Compound	Space group	System	Functional	Volume [Å³/atom]	measured
TiNb3C2N2	P-6m2	-	PBE	11	-
Ba3Fe4Ge16	I4/mmm	-	PBE	20	-
TiNbMoSi6	P2	ε_biax = -1.2% in the (001) plane	WC	14	-
NbMoSe2Te2	P-6m2	ε_biax = -1% in the (0001) plane	optB88-vdW	25	-
NaCl-type BaO	-	under 1 GPa	revTPSS	21	-
Cs2AgGaCl6	P4/mmm	under 4 GPa	PBEsol	24	-
Ta5NbN6	Imm2	ε_biax = +1.6% in the (001) plane	PBE	12	-
ZrSiH3	Cmcm	-	PBE	10	-
Zr3TiSnAl3	Pm	-	PBE	19	-
Mg4YNbO8	I-4	-	SevenNet-l3i5 (machine-learned potential)	15	-
CoNi3Ge2Si2	Pm	-	AM05	12	-
Nb2Co3Ag	R-3m	-	PBE	14	-
Y3O4Cl	P4/mmm	-	PBEsol	16	-
YHO2	Pnma	-	PBE	12	-
ordered In0.5Ga0.5S	Pm	-	PET-MAD-S 1.6+D3(BJ) (machine-learned potential)	24	-
orthorhombic tridymite (SiO2)	C2221	-	r²SCAN	15	volume = 15.08 Å³/atom (diffraction)
21R-SiC	R3m	-1% uniaxial strain along [0001]	MEAM (force field)	10	unstrained SiC (P3m1): volume = 10.35 Å³/atom (diffraction)
GeSiCSn	Cm	ε_biax = -3% in the (001) plane	LDA	17	-
WS2	P63/mmc	ε_biax = -1% in the (0001) plane	vdW-DF-cx	17	unstrained WS2 (P63/mmc): volume = 17.68 Å³/atom (diffraction)
NaSrTa2O6	Cmmm	-	MACE-MPA-0 (machine-learned potential)	13	-
Li6SnWS8	P-42m	-	r²SCAN	27	-
AuBi3	P4/mmm	under 4 GPa	WC	29	-
VMoN2	P63/mmc	-0.8% biaxial strain in the (0001) plane	PBE	9	-
LiPrTl2	R-3m	ε_biax = -1.2% in the (10-10) plane	MACE-MPA-0 (machine-learned potential)	26	-